First-principles data

Crystal & Symmetry & Case & Theory & Remark & Result & expt. \\
\hline
Pb6C5 & C2/m & - & MACE-MPA-0 (machine-learned potential) & - & bulk modulus 71 GPa & - \\
B3 aluminum arsenide & - & (110) biaxial strain, ε = -1.5% & HSE06@PBE & - & theoretical smallest direct gap 2.829 eV & unstrained AlAs (F-43m): smallest direct gap 3.1 eV (0 K, at zone centre) \\
Ti8C5 & R-3m & at 12 GPa & rSCAN & - & density of states within about 0.4 eV of the Fermi level 0.451 states/eV per atom & - \\
cobalt aluminide & No. 166 & ↑↓↑↓ spin stacking of (11-20) planes & DFT-LDA & - & density of states within about 0.4 eV of the Fermi level 1.087 states/eV per atom; largest spin moment on one atom 0.000 μB & - \\
Hf2VRh & No. 123 & ordered P4/mmm structure with 67% unlike-atom pairs & GGA-PBEsol & - & lattice constant a 3.242 Å; lattice constant c 6.474 Å; density 12.46 g/cm³; mean distance to the nearest neighbour 2.806 Å & - \\
BaSr2Zr3O9 & No. 123 & lattice fixed to that of BaSr2Ti3O9 & HSE06 hybrid DFT & - & theoretical band gap 5.08 eV & - \\
ZrPtSi & F-43m & - & PET-MAD-S 1.6+D3(BJ) (machine-learned potential) & - & formation energy -1.12 eV/atom & - \\
GeInGaSe4 & No. 119 & - & PET-OMat-S (machine-learned potential) & without LO-TO splitting & highest zone-center phonon 210 cm-1 & - \\
CuVSSe & Pmm2 & - & GGA-PBEsol & - & lattice constant a 3.856 Å; lattice constant b 3.862 Å; lattice constant c 5.248 Å; density 4.791 g/cm³; mean distance to the nearest neighbour 2.292 Å; shortest distance from Se to its first shell of neighbours 2.410 Å & - \\
SiC11 & P-6m2 & - & GFN1-xTB (tight binding) & without LO-TO splitting & highest zone-center phonon 2183 cm-1 & - \\
bismuth-V & - & - & GGA-PBEsol & - & density of states within about 0.2 eV of the Fermi level 0.643 states/eV per atom & - \\
CaNdFeO4 & No. 36 & - & PBE+U & - & lattice constant a 5.439 Å; lattice constant b 12.02 Å; lattice constant c 5.621 Å & - \\
iron diantimonide & No. 58 & - & DFT-LDA & - & formation energy -0.16 eV/atom & formation enthalpy -15.1 kJ/mol (298 K) \\
cubic vacancy-ordered double perovskite rubidium hexaiodostannate & - & (001) biaxial strain, ε = +1.2% & PET-MAD-S 1.6 (machine-learned potential) & - & energy relative to the unstrained cell 0.278 meV/atom; mean in-plane stress, positive in tension 0.092 GPa & - \\
ordered PtGe0.5Si0.5 & No. 26 & - & WC & - & density of states within about 0.2 eV of the Fermi level 0.248 states/eV per atom & - \\
tetragonal hafnia & - & -2.4% uniaxial deformation along [001] & MACE-MPA-0+D3(BJ) (machine-learned potential) & - & energy relative to the unstrained cell 6.374 meV/atom; uniaxial stress, positive in tension -8.047 GPa & - \\
CaLa2Se4 & I-42d & on the lattice of CaLa2S4 & r2SCAN meta-GGA & - & hole mass (harmonic mean over directions) 0.650 m_e & - \\
wurtzite CdS & P63mc & at 2 GPa & GGA-PBEsol & - & volume 24.1 Å³/atom & CdS (P63mc) at ambient pressure: volume 25.12 Å³/atom (diffraction) \\
high tridymite (silica) & - & +0.8% uniaxial deformation along [0001] & RPBE & - & volume 17.8 Å³/atom & unstrained SiO2 (P63/mmc): volume 15.23 Å³/atom (diffraction) \\
Mn3Ag2Zn5 & No. 123 & - & DFT-LDA & - & density of states within about 0.2 eV of the Fermi level 0.547 states/eV per atom; spin polarisation near the Fermi level -37.13 %; largest spin moment on one atom 2.727 μB & - \\
Zn4SSeTe2 & No. 6 & - & PBE0@PBE & - & theoretical band gap 1.89 eV & - \\
rhombohedral LAO & No. 167 & (0001) biaxial strain, ε = -1% & GGA-PBE & - & energy relative to the unstrained cell 2.926 meV/atom; mean in-plane stress, positive in tension -4.243 GPa & - \\
ordered W0.75Mo0.25O3 & No. 123 & (110) biaxial strain, ε = +2% & PET-OMat-S (machine-learned potential) & - & volume 14.6 Å³/atom & - \\
α-aluminium sulfide & No. 169 & - & r2SCAN meta-GGA & - & theoretical band gap 3.56 eV & band gap 4.1 eV \\
Mg2TiSiO6 & No. 8 & - & mBJ & doubtful & hole mass (harmonic mean over directions) 4.787 m_e & - \\
ordered Cd0.5Zn0.5S & No. 156 & - & Stillinger-Weber (force field) & - & bulk modulus 79 GPa & - \\
ordered MoSe1.5Te0.5 & No. 156 & - & DFT-LDA & - & theoretical band gap 0.51 eV & MoSe1.5Te0.5 (alloy, P63/mmc): optical gap 1.42 eV (1 layer, photoluminescence peak) \\
STO & No. 127 & (110) biaxial strain, ε = +0.8% & PET-OMAD-S+D3(BJ) (machine-learned potential) & - & volume 11.7 Å³/atom & unstrained SrTiO3 (Pm-3m): volume 11.91 Å³/atom (diffraction) \\
Ta3Nb5N8 & Pm & - & GGA-PBEsol & - & shortest distance from N to its first shell of neighbours 2.178 Å; longest distance from N to its first shell of neighbours 2.215 Å & - \\
Pt2Si3C3Sn2 & No. 160 & - & rev-vdW-DF2 & - & volume 15.0 Å³/atom & - \\
ordered AlP0.25As0.75 & No. 8 & - & GGA-PBE & - & theoretical band gap 1.46 eV & - \\
Zn3SeTe2 & I-4m2 & +1.2% uniaxial strain along [001] & Stillinger-Weber (force field) & - & volume 26.6 Å³/atom & - \\